Crystal	Symmetry	lab value	Functional	Remark	Result
GaNb<sub>4</sub>S<sub>8</sub>	F-43m, no. 216	-	BEEF-vdW	-	formation energy -1.02 eV per atom
A15 Cr<sub>3</sub>Ir	-	Debye temperature = 449 K (A15)	optB86b-vdW	-	longitudinal speed of sound 5.65 km/s; transverse speed of sound 3.03 km/s; Debye temperature 433 K
LiCu<sub>3</sub>TiS<sub>4</sub>	P-43m, no. 215	-	HSE06+D3	-	calculated least direct gap 3.06 eV
diamond (carbon)	-	highest zone-centre phonon = 1332 cm⁻¹ (diamond, single crystal, Raman)	BLYP	without LO-TO splitting	highest zone-center phonon frequency 1261 cm⁻¹
Na<sub>3</sub>Li(SO<sub>4</sub>)<sub>2</sub>·6H<sub>2</sub>O	R3c, no. 161	a = 8.44, c = 30.19 Å	rev-vdW-DF2	-	lattice constant a 8.419 Å; lattice constant c 30.209 Å
epsilon-FeSi	P213	FeSi (phase not stated): saturation moment per atom = 0.1 μB (5 K, disordered alloy, per Fe atom, magnetisation measurements)	HSE06+D3	in its own antiferromagnetic order	net magnetic moment 0.00 μB per atom
BaHgSe<sub>2</sub>	Pmc2<sub>1</sub>, no. 26	band gap = 1.56 eV (optical diffuse reflectance spectroscopy)	HSE06	-	calculated band gap 1.63 eV
boron subphosphide (B<sub>6</sub>P)	R-3m, no. 166	formation enthalpy = -129.7 kJ/mol (298 K, from white phosphorus; uncertainty up to 25 kcal/mol; assumed Debye temperature used, vapour equilibrium)	SCAN	-	formation energy -0.33 eV per atom
CdSc2S4	Fd-3m	-	optB88-vdW	-	volume 22.4 Å³ per atom
orthorhombic perovskite lanthanum gallate	-	bulk modulus = 172 GPa (isothermal equation of state from diffraction to 2.2 GPa)	r2SCAN+rVV10	-	bulk modulus 185 GPa
Sr2Si5N8	Pmn21	-	revPBE	-	lattice constant a 5.780 Å; lattice constant b 6.913 Å; lattice constant c 9.453 Å
θ-Fe<sub>4</sub>Al<sub>13</sub>	C2/m, no. 12	-	BEEF-vdW	-	formation energy -0.30 eV per atom